MgGa2Te2Se2 in C2, temperature: 300
functional: DFT-PBEsol
PBEsol phonon thermal conductivity in the c direction at 300 K from the Boltzmann transport equation: 3.23 W m⁻¹ K⁻¹

Cd5Se4S in I-4, temperature: 300
functional: DFT-PBEsol
PBEsol phonon thermal conductivity in the c direction at 300 K from the Boltzmann transport equation: 6.87 W m⁻¹ K⁻¹

chalcopyrite MgSiAs2, temperature: 300
functional: DFT-PBEsol
PBEsol phonon thermal conductivity in the c direction at 300 K from the Boltzmann transport equation: 10.83 W m⁻¹ K⁻¹

kesterite Cu2ZnSiTe4, temperature: 300, grain: 50
functional: DFT-PBEsol
PBEsol phonon thermal conductivity in the c direction at 300 K from the Boltzmann transport equation: 8.08 W m⁻¹ K⁻¹

PtSnSe in P213, temperature: 300, grain: 20
functional: DFT-PBEsol
PBEsol phonon thermal conductivity in the c direction at 300 K from the Boltzmann transport equation: 12.63 W m⁻¹ K⁻¹

CaNb2O6 in Pbcn, temperature: 300
functional: DFT-PBEsol
PBEsol phonon thermal conductivity in the c direction at 300 K from the Boltzmann transport equation: 5.04 W m⁻¹ K⁻¹

CuGaSnS4 in I-4, temperature: 300
functional: DFT-PBEsol
PBEsol phonon thermal conductivity in the c direction at 300 K from the Boltzmann transport equation: 11.16 W m⁻¹ K⁻¹

Zr3Ni3Sb4 in I-43d, temperature: 300
functional: DFT-PBEsol
PBEsol phonon thermal conductivity in the c direction at 300 K from the Boltzmann transport equation: 4.54 W m⁻¹ K⁻¹
measured: thermal conductivity = 4.588 W/(m K) (300 K)

Cu2InAlTe4 in I-4, temperature: 300
functional: DFT-PBEsol
PBEsol phonon thermal conductivity in the c direction at 300 K from the Boltzmann transport equation: 7.82 W m⁻¹ K⁻¹

chalcopyrite CuGaTe2 in I-42d, temperature: 300
functional: DFT-PBEsol
PBEsol phonon thermal conductivity in the c direction at 300 K from the Boltzmann transport equation: 12.79 W m⁻¹ K⁻¹
measured: thermal conductivity = 5.5 W/(m K) (polycrystal, 97% dense, 300 K, absolute steady-state method)

Ga2Ge2S5 in Pna21, temperature: 300
functional: DFT-PBEsol
PBEsol phonon thermal conductivity in the c direction at 300 K from the Boltzmann transport equation: 1.40 W m⁻¹ K⁻¹

OsSbSe in P21/c, temperature: 300
functional: DFT-PBEsol
PBEsol phonon thermal conductivity in the c direction at 300 K from the Boltzmann transport equation: 22.48 W m⁻¹ K⁻¹

Zn4SeS3 in P-43m, temperature: 300
functional: DFT-PBEsol
PBEsol phonon thermal conductivity in the c direction at 300 K from the Boltzmann transport equation: 20.57 W m⁻¹ K⁻¹